| compound | space group | system | theory | remark | result | experiment |
|---|---|---|---|---|---|---|
| Zr4S5Se2Te | P3m1 | at 4 GPa | r2SCAN+D3(BJ) | - | lattice constant a 3.579 Å; lattice constant c 23.96 Å; density 5.064 g/cm³; mean distance to the nearest neighbour 2.613 Å; shortest distance from Se to its first shell of neighbours 2.665 Å; longest distance from Se to its first shell of neighbours 2.666 Å | - |
| Cs2AgRhCl6 | Fm-3m | on the lattice of Rb2AgRhCl6 | OFR2 | - | hole mass (harmonic mean over directions) 2.821 m_e | - |
| TaWRhNi5 | Amm2 | - | DFT-HSE06 | - | calculated band gap 0.00 eV | - |
| Ti3Co3GeSi2 | P-6 | +3% axial strain in the [0001] direction | DFT-PBEsol | - | density of states within about 0.2 eV of the Fermi level 0.684 states/eV per atom; energy relative to the unstrained cell 6.758 meV/atom; uniaxial stress, positive in tension 6.090 GPa | - |
| TiCo3Al2 | P4/mmm | - | DFT (LDA) | - | formation energy -0.62 eV per atom | - |
| D0a MoNi3 | - | - | OFR2 | - | reflectance at 589 nm 65.26 %; refractive index at 589 nm 4.930; extinction coefficient at 589 nm 4.647; refractive index at 193 nm 0.988; extinction coefficient at 193 nm 2.024 | - |
| LuSeO3F | P-1 | - | DFT-PBEsol | - | volume 15.3 Å³ per atom | - |
| Ti4RuFe3 | I4/mmm | I4/mmm order with 42% unlike pairs | MS-PBEl | doubtful: it includes the strain energy of another functional's geometry | energy relative to the P4/mmm order 3.187 meV/atom | - |
| ScLi4Sn | F-43m | - | DFT-PBEsol | - | formation energy -0.14 eV per atom | - |
| CaGaSn | P63/mmc | - | DFT-HSE06 | doubtful | density of states within about 0.4 eV of the Fermi level 0.115 states/eV per atom | - |
| RhIn3 | P42/mnm | at 8 GPa | DFT-r2SCAN | - | volume 20.6 Å³ per atom | - |
| Ga4Se3S | P63mc | uniaxially strained by +2.4% along [1-100], zero transverse strain | EV93 | - | hole mass (harmonic mean over directions) 0.418 m_e | - |
| Mg3HgZn2S6 | Cm | - | DFT-HSE06 | - | calculated smallest direct gap 2.938 eV | - |
| Ba3V2O7 | I4/mmm | spins alternating (100) planes | DFT-PBEsol | - | volume 13.3 Å³ per atom | - |
| CsH3Cu2S2O10 | C2/m | - | DFT-HSE06 | doubtful: the k-points may have missed a band edge, or a crossing of bands | calculated smallest direct gap 0.178 eV | - |
| Al2Ga2Sb3As | P3m1 | - | PET-OMat-S (machine-learned potential) | - | elastic constant C44 24.76 GPa; Poisson's ratio (Hill average) 0.251; Vickers hardness (empirical estimate) 4.444 GPa; longitudinal speed of sound in a polycrystal 4.370 km/s; transverse speed of sound in a polycrystal 2.521 km/s; elastic Debye temperature 273.1 K | - |
| Ta2VO6 | P42/mnm | ε_biax = +3% in the (001) plane | DFT-PBEsol | not the ground state | largest spin moment on one atom 2.139 μB; energy relative to the unstrained cell 21.73 meV/atom; mean in-plane stress, positive in tension 10.31 GPa | - |
| Ag4Zn2SiGeSe4Te4 | C2 | - | DFT-PBEsol | - | electron effective mass 0.05 electron masses | - |
| Ge3Bi2Se6 | R3m | at 0.5 GPa | r2SCAN+rVV10 | - | lattice constant a 3.959 Å; lattice constant c 61.41 Å; density 6.632 g/cm³; mean distance to the nearest neighbour 2.737 Å | - |
| CuBiS | P1 | - | TM | - | density of states within about 0.2 eV of the Fermi level 0.156 states/eV per atom | - |
| NbAuGa | P-6m2 | - | OFR2 | - | density of states within about 0.4 eV of the Fermi level 0.617 states/eV per atom | - |
| Cu2SnTe3 | Imm2 | - | r2SCAN+SOC | - | volume 28.8 Å³ per atom | - |
| Cr4CoRh | F-43m | - | DFT-r2SCAN | - | lattice constant a 6.546 Å; density 8.756 g/cm³; mean distance to the nearest neighbour 2.418 Å | - |
| MgMnSTe | P4/mmm | - | DFT-PBEsol | not the ground state | formation energy -0.56 eV per atom | - |
| Nb3VCo2Si4 | C2 | - | PET-OMat-S (machine-learned potential) | - | lowest optical phonon at the zone centre (negative if imaginary) -28.62 cm⁻¹ | - |
| Tl4CsH5 | R-3m | - | DFT-HSE06 | - | calculated band gap 0.00 eV | - |
| Ir3Co4 | Imm2 | - | DFT-r2SCAN | not the ground state | lattice constant a 2.646 Å; lattice constant b 3.627 Å; lattice constant c 18.21 Å; density 15.43 g/cm³; mean distance to the nearest neighbour 2.518 Å | - |
| YGaSnSi | P4/mmm | ε_biax = +2% in the (110) plane | DFT-HSE06 | - | volume 21.8 Å³ per atom | - |
| C4H10N2O4 | P212121 | - | DD-r2SCANH | - | calculated smallest direct gap 9.228 eV | optical gap 5.1 eV (single crystal, UV-vis absorbance and diffuse reflectance edge) |
| SnSi3O8 | C2 | - | DFT-PBEsol | - | bulk modulus 10 GPa | - |
| OF2 | P42/mnm | - | vdW-DF-cx | - | formation energy 0.35 eV per atom | - |
| KAlSe2 | I-42d | - | MACE-MPA-0+D3(BJ) (machine-learned potential) | - | volume 27.6 Å³ per atom | - |